When TiNb2Al9 (space group C2/m) is calculated with PET-OMAD-S (machine-learned potential), the G_H is 87.34 GPa, the VRH Young's modulus is 207.1 GPa, the ν_H is 0.185, the polycrystalline longitudinal sound velocity is 7.324 km/s, the polycrystalline shear wave velocity is 4.551 km/s and the Debye temperature from elastic constants is 597.3 K.

When K2Na3Ag3Se4 (space group Cm) is calculated with PBE+D3 (remark: doubtful), the harmonic mean of the directional hole effective masses is 0.850 m₀.

We ran PW91 on a silver-for-gold substitution (AgAu) in AuIn2 (space group Fm-3m) (12.5% Ag) and found that its density of states within about 0.4 eV of the Fermi energy is 0.321 states/eV per atom.

We ran LDA on PdNiInSb (space group Pmn21) and found that its density of states within about 0.2 eV of the Fermi energy is 0.363 states/eV per atom.

When YLuTa2O8 (space group P2) is calculated with vdW-DF2, the electron band mass is 2.13 m₀.

When Si3N4 (phase not stated) is measured, the mean surface energy is 1.8 J/m² (clean powder). We ran PBE on the (0001) surface plane of β-Si3N4 (space group P63/m) (4.4 Å film) (remark: doubtful: it includes the strain energy of another functional's geometry) and found that its surface energy is 2.86 J/m^2.

When the (1 1 0) surface plane of BiTaO4 (space group I41/amd) (5.3 Å film) is calculated with revPBE, the ionization potential is 7.23 eV.

We ran WC on the (1 0 0) surface plane of RuNiSi2 (space group P21) (9.1 Å film) (remark: doubtful: it includes the strain energy of another functional's geometry) and found that its surface energy is 2.73 J/m^2.

When the (100) surface of In2GaP2As (space group Imm2) (8.2 Å film) is calculated with revPBE, the conduction band minimum below the vacuum level is 3.78 eV.

Experiment gives bulk SiO2 (P42/mnm) an optical gap of 8.75 eV (single crystal, 290 K, optical absorption threshold). We ran HSE06@PBE on the (100) surface of stishovite (SiO2) (space group P42/mnm) (6.3 Å film) and found that its computed lowest direct bandgap is 6.500 eV.

We ran PBEsol on a boron-for-carbon substitution (BC) in Mo2GaC MAX phase (under -0.75% of biaxial strain in the (0001) plane (on the ordered crystal's own axes), 12.5% B) and found that its lattice parameter a is 3.013 Å, its lattice parameter c is 13.19 Å, its average bond length at the dopant site (6 nearest neighbors) is 2.138 Å and its change in average atomic volume is 0.073 %.

We ran PBE on a gallium-for-lithium substitution (GaLi) in LiH (space group Fm-3m) (1 in 27) and found that its ΔE_sub is 3.13 eV.

When the (10-10) surface plane of Ca3Ag3P2As (space group P-62m) (18.1 Å film) is calculated with PBEsol+D3(BJ), the ionization potential is 2.40 eV.

When a sulfur-for-selenium substitution (SSe) (next to 3 Hf) in HfTaSe4 (space group P-3m1) (1 in 16) is calculated with rev-vdW-DF2, the density of states within about 0.4 eV of the Fermi energy is 0.353 states/eV per atom.

In experiments on Cs2SnCl6 (Fm-3m), the refractive index is 1.672 (cubic, at 589 nm). When vacancy-ordered double perovskite Cs2SnCl6 is calculated with PBEsol, the mean electronic dielectric constant ε_∞ is 2.975, the n_avg (long-wavelength limit, mean over directions) is 1.725 and the Δn (n_e − n_o) is 0.000.

We ran PBE on the (10-10) surface plane of LiCu2Cd (space group P63/mmc) (3.7 Å film) and found that its density of states within about 0.2 eV of the Fermi energy is 0.285 states/eV per atom.